Computed values

inverse spinel magnesium ferrite (Imma) | RPBE | cell volume per atom 11 Å³/atom [measured: MgFe2O4 (P4122): volume = 9.98 Å³/atom (diffraction)]
Cr2GeC MAX phase (P63/mmc) | LAK | cell volume per atom 13 Å³/atom
I3KO13V2 (Ima2) | PBE+D3 | cell volume per atom 15 Å³/atom [measured: volume = 15.30 Å³/atom (293 K, diffraction)]
LuMnO3 (P63cm) | r2SCAN | cell volume per atom 12 Å³/atom [measured: volume = 11.98 Å³/atom (diffraction)]
Ba3Tb2P4S16 (Pbcn) | revPBE+D3 | cell volume per atom 24 Å³/atom [measured: volume = 24.74 Å³/atom (293 K, diffraction)]
half-Heusler BiGdPd | r2SCAN+D3 | cell volume per atom 25 Å³/atom
D022 titanium trialuminide | r2SCAN+D4 | cell volume per atom 16 Å³/atom
3C-carborundum (F-43m) | r2SCAN+D3 | cell volume per atom 10 Å³/atom [measured: volume = 10.35 Å³/atom (diffraction)]
I5LaO16V (P21/c) | LAK | cell volume per atom 16 Å³/atom [measured: volume = 15.52 Å³/atom (293 K, diffraction)]
cotunnite-type PbBr2 (Pnma) | PET-OMATPES (a learned potential that was trained on r2SCAN), at its own relaxed structure and not DFT's | cell volume per atom 32 Å³/atom [measured: volume = 30.32 Å³/atom (diffraction)]
CrB-type NiPr | r2SCAN+rVV10 | cell volume per atom 22 Å³/atom [measured: volume = 22.06 Å³/atom (diffraction)]
palmierite-type tristrontium phosphate | revTPSS | cell volume per atom 13 Å³/atom [measured: volume = 12.76 Å³/atom (diffraction)]
orthorhombic bixbyite manganic oxide | rev-vdW-DF2 | cell volume per atom 11 Å³/atom [measured: volume = 10.43 Å³/atom (diffraction)]
Ba6SbB3S12 (P21/c) | AM05 | cell volume per atom 25 Å³/atom [measured: volume = 25.59 Å³/atom (293 K, diffraction)]
sylvite (muriate of potash) | PBEsol, at 300 K with vibrations, on the crystal relaxed again in that | cell volume per atom 32 Å³/atom [measured: volume = 30.94 Å³/atom (diffraction)]
h-yttrium indate | PBE | cell volume per atom 14 Å³/atom [measured: volume = 13.86 Å³/atom (diffraction)]
BIn2O12P3 (P63/m) | r2SCAN | cell volume per atom 13 Å³/atom [measured: volume = 12.42 Å³/atom (293 K, diffraction)]
rock salt europous oxide | PBE+D3 | cell volume per atom 16 Å³/atom [measured: volume = 17.01 Å³/atom (diffraction)]
K2EuSiSe5 (P21/c) | optB86b-vdW | cell volume per atom 28 Å³/atom [measured: volume = 28.44 Å³/atom (171 K, diffraction)]
hexagonal lanthanum oxysulphide (P-3m1) | HSE06 | cell volume per atom 20 Å³/atom [measured: volume = 19.70 Å³/atom (diffraction)]
corundum-type V2O3 (R-3c) | r2SCAN+U | cell volume per atom 10 Å³/atom [measured: volume = 9.91 Å³/atom (diffraction)]
disodium hexatitanate (Na2Ti6O13) (C2/m) | optB86b-vdW | cell volume per atom 12 Å³/atom [measured: volume = 12.20 Å³/atom (diffraction)]
GeIn2Na2Se6 (Cc) | HSE06 | cell volume per atom 30 Å³/atom [measured: volume = 28.33 Å³/atom (293 K, diffraction)]
baryte (barium sulphate) | revTPSS | cell volume per atom 15 Å³/atom [measured: volume = 14.44 Å³/atom (293 K, diffraction)]